Simulation summary

Calculations on PtCuGa2 (No. 119) with SCAN (remark: doubtful: it includes the strain energy of another functional's geometry) yield an E_f of -0.4 eV/atom.
With r²SCAN, we obtain for half-Heusler NaMgP an E_f of -0.7 eV/atom.
With HSE06, we obtain for MgPtNiAl (F-43m) an E_f of -0.8 eV/atom.
With r²SCAN, we obtain for HfB (No. 63) an E_f of -0.8 eV/atom. Experiment gives HfB (phase not stated) a formation enthalpy of -47 kcal/mol, or -1.02 eV/atom (298 K).
With r²SCAN, we obtain for BaCaCuAl (No. 160) an E_f of -0.1 eV/atom.
With HSE06, we obtain for Na2AgCl3 (No. 71) an E_f of -1.5 eV/atom.
Calculations on LiRhGa2 (Fm-3m) with MS2 yield an E_f of -0.6 eV/atom.
With AM05, we obtain for ordered HfS0.5Se0.5Te (No. 44) an E_f of -0.9 eV/atom.
With HSE06, we obtain for RuGa2 (No. 123) an E_f of -0.4 eV/atom. In the lab, RuGa2 (Fddd) shows a formation enthalpy of -123 kJ/mol (give or take 0.017, by direct synthesis calorimetry).
Calculations on Ti2NbCN2 (No. 44) with r2SCAN+rVV10 yield an E_f of -1.5 eV/atom.
Calculations on CaY2Ru (P4/mmm) with optB88-vdW yield an E_f of -0.2 eV/atom.
With PBEsol, we obtain for CsHgF (No. 129) an E_f of -1.7 eV/atom.